Crystal & Symmetry & System & lab value & Method & Remark & Electron affinity [eV] \\
\hline
ZrSiC$_2$ & R3m & (11$\bar{2}$0) slab, 6.6 Å film & - & HSE06 & - & 2.52 \\
SrZrO3 & Pnma & (100) surface, 5.8 Å film & - & r2SCAN & - & 1.41 \\
tetragonal ZrOS & P4/nmm & (100) slab, 7.2 Å film & - & r2SCAN & - & 3.93 \\
ordered In$_{0.5}$Ga$_{0.5}$N & Pmc2$_1$ & (010) slab, 5.8 Å film & - & PBEsol & - & 4.31 \\
BaAg$_2$S$_2$ & P$\bar{3}$m1 & (11$\bar{2}$0) slab, 8.6 Å film & - & r2SCAN+D4 & - & 2.60 \\
cubic Ag$_2$O & - & (111) slab, 10.9 Å film & - & LAK & - & 4.50 \\
Ca2SbCl & P3m1 & (11-20) surface, 11.4 Å film & - & PBEsol & - & 2.76 \\
NaSnN & P6$_3$mc & (11$\bar{2}$0) slab, 5.0 Å film & - & HSE06 & - & 3.09 \\
zinc-blende GaP & F-43m & (110) surface, 21.1 Å film & electron affinity = 3.74 eV ((110) face, photoemission ionisation energy less the band gap) & PBE+D3 & - & 4.23 \\
Sb$_2$Ge$_3$O$_9$ & - & Al substitutional on Ge ($\mathrm{Al_{Ge}}$) in a sheet, 1 in 6 & - & PBEsol+D3 & - & 5.78 \\
GeBi$_2$S$_2$Te$_2$ & R3m & freestanding sheet, 1 layer & - & rVV10 & doubtful & 5.00 \\
Sb$_2$Te$_3$ & - & freestanding sheet & - & LAK & - & 4.10 \\
Li$_2$HfF$_6$ & P$\bar{3}$1m & (11$\bar{2}$0) slab, 7.5 Å film & - & WC & - & 3.27 \\
AlNO$_4$ & P2$_1$ & (100) slab, 3.9 Å film & - & LDA & - & 3.19 \\
MoS$_2$ & - & neutral antisite Mo on the S sublattice ($\mathrm{Mo_{S}}$) in a sheet, 36-atom cell & - & AM05 & doubtful & 4.35 \\
Mg$_3$SSe$_2$ & I$\bar{4}$m2 & (100) slab, 6.2 Å film & - & PBEsol & - & 3.28 \\